{"compound": "WHfN2", "space_group": "P-3m1, trigonal", "method": "r²SCAN", "average volume per atom [Å^3/atom]": 10.9}
{"compound": "ZnCd2SeTe2", "space_group": "P3m1, trigonal", "system": "-1.6% (10-10) biaxial strain", "method": "PET-OMAD-S (machine-learned potential)", "average volume per atom [Å^3/atom]": 29.6}
{"compound": "GaAlYLaO6", "space_group": "R3, rhombohedral", "system": "-3% (0001) biaxial strain", "method": "SevenNet-0+D3(BJ) (machine-learned potential)", "average volume per atom [Å^3/atom]": 10.7}
{"compound": "B2 YMg", "method": "LDA", "average volume per atom [Å^3/atom]": 25.4, "experiment": "volume = 27.65 Å³/atom (diffraction)"}
{"compound": "AsSbSTe2", "space_group": "Cm", "method": "PBEsol", "average volume per atom [Å^3/atom]": 27.0}
{"compound": "Nb3Ta2N5", "space_group": "Cm, monoclinic", "system": "+1% (001) biaxial strain", "method": "PBE", "average volume per atom [Å^3/atom]": 11.1}
{"compound": "1T-titanium diselenide", "method": "optB88-vdW", "average volume per atom [Å^3/atom]": 22.9, "experiment": "volume = 21.80 Å³/atom (diffraction)"}
{"compound": "Sc4Te", "space_group": "P-42_1c, tetragonal", "method": "PBEsol", "average volume per atom [Å^3/atom]": 23.9}
{"compound": "Sn3SeO6", "space_group": "P-1, triclinic", "system": "-0.8% (001) biaxial strain", "method": "rev-vdW-DF2", "average volume per atom [Å^3/atom]": 16.3}
{"compound": "Zn3MgO4", "space_group": "I-42m, tetragonal", "system": "+0.75% (100) biaxial strain", "method": "rigid-ion Morse (force field)", "average volume per atom [Å^3/atom]": 11.8}
{"compound": "Ba3Al2Sn2", "space_group": "Immm", "system": "+2.4% biaxial strain in the (001) plane", "method": "r²SCAN", "average volume per atom [Å^3/atom]": 37.2, "experiment": "unstrained Ba3Al2Sn2 (Immm): volume = 35.41 Å³/atom (diffraction)"}
{"compound": "Al3Mn6TaAs3", "space_group": "P-6m2, hexagonal", "method": "MACE-MPA-0 (machine-learned potential)", "average volume per atom [Å^3/atom]": 14.1}
{"compound": "ZnMg6O7", "space_group": "R-3m, rhombohedral", "system": "-0.75% (10-10) biaxial strain", "method": "PBEsol", "average volume per atom [Å^3/atom]": 9.3}
{"compound": "Zn2SSe", "space_group": "P3m1", "system": "+2% biaxial strain in the (0001) plane", "method": "rVV10", "average volume per atom [Å^3/atom]": 22.4}
{"compound": "SnSi7Ge8", "space_group": "P-4m2", "method": "LAK", "average volume per atom [Å^3/atom]": 23.1}
{"compound": "zinc-blende tin carbide", "space_group": "F-43m, cubic", "system": "-0.8% strain applied along the [110] axis", "method": "PBEsol+D3(BJ)", "average volume per atom [Å^3/atom]": 15.5}
{"compound": "HfTaTi2Si4", "space_group": "Pmmm, orthorhombic", "system": "+1% (001) biaxial strain", "method": "PET-MAD-S 1.6 (machine-learned potential)", "average volume per atom [Å^3/atom]": 15.7}
{"compound": "Ti3HfSi4", "space_group": "Pm, monoclinic", "system": "+1.2% (001) biaxial strain", "method": "PET-OMat-S (machine-learned potential)", "average volume per atom [Å^3/atom]": 15.8}
{"compound": "Pb2SrBaO6", "space_group": "Pmma, orthorhombic", "system": "67% unlike-species pairs, Pmma ordering", "method": "LDA", "average volume per atom [Å^3/atom]": 15.2}
{"compound": "Al2CuAg", "space_group": "Cm, monoclinic", "method": "SevenNet-0 (machine-learned potential)", "average volume per atom [Å^3/atom]": 15.2}
{"compound": "NbMo2WSe8", "space_group": "Pmm2", "system": "-1.5% biaxial strain in the (010) plane", "method": "r²SCAN+D3(BJ)", "average volume per atom [Å^3/atom]": 20.3}
{"compound": "8H-zinc sulfide", "space_group": "P6_3mc, hexagonal", "method": "PBE+D3", "average volume per atom [Å^3/atom]": 19.6, "experiment": "volume = 19.71 Å³/atom (8-layer polytype, diffraction)"}
{"compound": "NbTiHfN3", "space_group": "I4mm, tetragonal", "method": "PBEsol", "average volume per atom [Å^3/atom]": 10.5}
{"compound": "ScBN2", "space_group": "R3m, rhombohedral", "method": "PBEsol", "average volume per atom [Å^3/atom]": 9.8}